{"compound": "ordered InSe0.5S0.5", "space_group": "#186", "method": "LDA", "calculated smallest direct gap [eV]": 0.358}
{"compound": "Hf2N2ClBr", "space_group": "#160", "system": "sheet, 2-layer stack", "method": "LDA", "calculated smallest direct gap [eV]": 2.159}
{"compound": "rock-salt YN", "system": "(001) facet, 9.7 Å thick", "method": "HSE06@PBE", "calculated smallest direct gap [eV]": 1.409, "measured": "bulk YN (Fm-3m): smallest direct gap 1.45 eV (powder, optical absorption edge)"}
{"compound": "ferruccite (NaBF4)", "method": "r²SCAN", "calculated smallest direct gap [eV]": 9.482}